Calculated properties

formula, symmetry, system, method, remark, result, lab value
Ti3Ca4O10, I4/mmm, -, rigid-ion Morse (force field), -, Hill shear modulus 86.98 GPa; aggregate Young's modulus Y (VRH) 221.0 GPa; C11 263.4 GPa; C12 102.3 GPa; C13 112.5 GPa; C33 262.8 GPa, -
NiCu3PdSc, R3m, -, PET-OMat-S (machine-learned potential), -, average volume per atom 14 Å3/atom, -
TiCr2, Fd-3m, +2.4% uniaxial strain along [111], PET-OMAD-S (machine-learned potential), -, average volume per atom 13 Å3/atom, unstrained TiCr2 (P63/mmc): volume 14.05 Å³/atom (diffraction)
PdCo4, R-3m, -, DFT-r2SCAN, -, D(E) averaged from about 0.2 eV below to about 0.2 eV above EF 0.781 states/eV per atom; degree of spin polarisation around EF -63.85 %; max. atomic spin moment ms 2.002 μB, -
CoNaRb2H6, P-3m1, -, AM05, -, calculated band-gap energy 1.9 eV, -
BiAgCa, P63mc, at 6 gigapascals, DFT (LDA), -, average volume per atom 23 Å3/atom, -
NiKO6I, P312, -, LDA+U, -, average volume per atom 14 Å3/atom, -
TiVSn2S8, P-3m1, -1.2% biaxial strain in the (0001) plane, DFT (LDA), -, magnetization M 0.1 μ_B/atom, -
K3NaCl8F4, I4/mmm, -, DFT-PBEsol, doubtful, harmonic mean of the directional hole effective masses 1.975 m_0, -
ordered Cs0.5Rb1.5PI5, Pmm2, -, PBEsol+D3, doubtful: it includes the strain energy of another functional's geometry, formation enthalpy -1.1 eV atom⁻¹, -
AuPtK5O2, P4/mmm, -, sX-LDA, -, calculated band-gap energy 0.7 eV, -
ordered Ba3Mo0.5W0.5O6, R-3, biaxially strained by +2% in the (10-10) plane, DFT-r2SCAN, -, average volume per atom 19 Å3/atom, -